DFT results

Within DFT-r2SCAN, Hf2V3Co (#166) is found to have a volume of 15.4 A^3/atom.

Within SevenNet-0 (machine-learned potential), Ti2NbMoAl4 (#47) (remark: doubtful: it relaxed to a cell whose proportions differ from the given one's by over 8%) is found to have a volume of 16.1 A^3/atom.

Within MACE-MPA-0 (machine-learned potential), La3CuSnSe7 (#173) is found to have a volume of 26.8 A^3/atom.

Experimentally, ZnS (P63mc) has a volume of 19.81 Å³/atom (4-layer polytype, diffraction). Within PET-OMAD-S (machine-learned potential), 4H-zinc sulfide is found to have a volume of 19.2 A^3/atom.

Within DFT-r2SCAN, KYSe2 (#160) is found to have a volume of 29.3 A^3/atom.

Within HISS, MgCuInTeS2 (#8) is found to have a volume of 24.6 A^3/atom.

PbBeZn2S4 (#156) was studied in PET-OMat-S (machine-learned potential), where its volume equals 21.6 A^3/atom.

V2O (#164) was studied in MS-B86bl, where its volume equals 10.5 A^3/atom.

Within PET-OMAD-S (machine-learned potential), Sn6SiGe3 (#160) is found to have a volume of 29.4 A^3/atom.

Within DFT-PBEsol, Ti3Pd5 (#123) (-1.5% biaxial strain in the (001) plane) is found to have a volume of 14.8 A^3/atom.

WCo3Al2 (#123) was studied in DFT-PBEsol, where its volume equals 11.7 A^3/atom.

Within MACE-MPA-0 (machine-learned potential), NaLiCdI4 (P2/m) is found to have a volume of 35.3 A^3/atom.

Within vdW-DF3-opt2, Cd2ZrO4 (#74) is found to have a volume of 14.4 A^3/atom.

Within DFT-HSE06, AgMgSn (#107) (remark: doubtful: it relaxed to a cell whose proportions differ from the given one's by over 8%) is found to have a volume of 21.6 A^3/atom.

AsP (#164) was studied in SCAN+rVV10, where its volume equals 23.9 A^3/atom.

As measured, ScCu2In (Fm-3m) has a volume of 16.09 Å³/atom (diffraction). Heusler ScCu2In (#225) was studied in MS-PBEl, where its volume equals 16.2 A^3/atom.

Within SevenNet-l3i5 (machine-learned potential), CsTbS2 (#194) is found to have a volume of 29.7 A^3/atom.

Within SCAN+rVV10, CsCu4P3 (R-3m) is found to have a volume of 18.1 A^3/atom.

TaVSe5 (#2) was studied in vdW-DF-C09, where its volume equals 21.6 A^3/atom.

Mg2CdTe3 (#9) was studied in DFT (LDA), where its volume equals 32.5 A^3/atom.

Within PET-MAD-S 1.6 (machine-learned potential), Pd3Si (#12) is found to have a volume of 14.4 A^3/atom.

Cs2NaInH6 (#225) (at 1.5 GPa) was studied in PBEsol+D3(BJ)-ATM, where its volume equals 15.1 A^3/atom.

Within MACE-MPA-0 (machine-learned potential), KBa2BiO5 (#71) (-3% biaxial strain in the (010) plane) is found to have a volume of 19.1 A^3/atom.

Mo2Ru3Ir2Rh (Amm2) was studied in r²SCAN+SOC, where its volume equals 14.1 A^3/atom.

CaZr2Ag2 (#139) was studied in PET-OMAD-S (machine-learned potential), where its volume equals 23.2 A^3/atom.

Within DFT (LDA), ScGe2 (Cmcm) (+3.6% uniaxial strain along [001]) is found to have a volume of 17.6 A^3/atom.

As measured, HgO (Pnma) has a volume of 16.07 Å³/atom (diffraction). Within PBEsol+D3(BJ), orthorhombic mercuric oxide (remark: doubtful: it relaxed to a cell whose proportions differ from the given one's by over 8%) is found to have a volume of 14.3 A^3/atom.

Hf2CO (#123) was studied in r²SCAN+rVV10, where its volume equals 11.8 A^3/atom.

Within HISS, BaSrAuAg (#216) is found to have a volume of 31.8 A^3/atom.

Within PET-MAD-S 1.6 (machine-learned potential), PtRh2Ga (#65) is found to have a volume of 14.1 A^3/atom.

Experimentally, unstrained TaPd2 (Immm) has a volume of 15.36 Å³/atom (diffraction). Within optPBE-vdW, TaPd2 (#71) (+2.4% biaxial strain in the (001) plane) is found to have a volume of 16.5 A^3/atom.

K2InH5 (#123) was studied in PET-MAD-S 1.6+D3(BJ) (machine-learned potential), where its volume equals 17.2 A^3/atom.